compound  symmetry  case  theory  V/N [Å³ per atom]  experiment
In2CTe  R3m  -2% biaxial strain in the (0001) plane  PET-MAD-S 1.6 (machine-learned potential)  24.1  -
trigonal ZnCuS2  #156  +2% (0001) biaxial strain  PBEsol  18.4  -
orthorhombic Sn2CSe6  #21  -  PET-OMat-S+D3(BJ) (machine-learned potential)  33.5  -
yuanjiangite (SnAu)  -  -  r2SCAN  23.0  volume = 22.35 Å³/atom (diffraction)